First-principles data

formula & space group & case & experimental value & method & remark & result \\
\hline
ordered Ta₀.₅Nb₀.₅C & No. 123 & - & - & RPBE & - & average volume per atom 11 Å³ per atom \\
VMn₂BAs & No. 63 & - & - & GGA-PBE & - & largest local magnetic moment (spin contribution) 2.240 μB \\
Ba₃HfZrSnO₉ & No. 38 & - & - & GGA-PBE & - & calculated density 7.040 g cm⁻³; average nearest-neighbor distance ⟨dNN⟩ 2.267 Å; a 4.217 Å; unit-cell parameter b 5.935 Å; length of lattice vector c 17.80 Å; average distance from the Hf site to its 6 nearest neighbors 2.104 Å \\
ordered In₀.₅Ga₀.₅N & No. 156 & - & - & GFN1-xTB (tight binding) & - & average volume per atom 15 Å³ per atom \\
Ge₃N₂P₂ & No. 6 & +2% biaxial strain in the (001) plane & - & r²SCAN & - & theoretical band gap 0.0 eV \\
pyrite-type RuS₂ & - & started as pyrite & volume 14.72 Å³/atom (diffraction) & PBE+D3(BJ) & - & average volume per atom 15 Å³ per atom \\
LiInTe₂ & No. 160 & +1% biaxial strain in the (0001) plane & - & GGA-PBEsol & - & average volume per atom 32 Å³ per atom \\
ErCoMnSi₂ & No. 119 & - & - & SevenNet-0 (machine-learned potential) & not the ground state & B0 136 GPa \\
La₂Ag₄TlCd & No. 123 & +5.4% shear strain between [001] and [110] & - & r²SCAN & - & average nearest-neighbor distance ⟨dNN⟩ 3.026 Å; shortest Ag–neighbor distance in the first coordination shell 2.979 Å; first-shell Ag bond distance (max.) 3.791 Å \\
GeHf₂O₆ & No. 21 & - & - & MACE-MPA-0 (machine-learned potential) & - & average volume per atom 22 Å³ per atom \\
PtSi₄C₄Sn & No. 160 & - & - & LDA & doubtful: it includes the strain energy of another functional's geometry & ΔEf -0.1 eV per atom \\
Pd & No. 225 & - & volume 14.75 Å³/atom (diffraction) & GGA-PBEsol & - & average volume per atom 15 Å³ per atom \\
LiCaAlF₆ & No. 149 & - & - & GGA-PBEsol & - & ΔEf -3.6 eV per atom \\
Fe3Co4Pt & Cmmm & +2.4% uniaxial strain along [001], other dimensions held & - & EAM (force field) & doubtful: it relaxed to a cell whose proportions differ from the given one's by over 8% & strain energy 7.162 meV per atom; σ (uniaxial, tension positive) 8.158 GPa \\
RbAuO₂ & No. 63 & - & volume 20.89 Å³/atom (diffraction) & GGA-PBEsol & - & average volume per atom 21 Å³ per atom \\
willemite-II Si₃N₄ & - & -1% biaxial strain in the (001) plane & unstrained Si3N4 (phase not stated): static permittivity 7 (microwave) & GGA-PBEsol & - & static relative permittivity 10 \\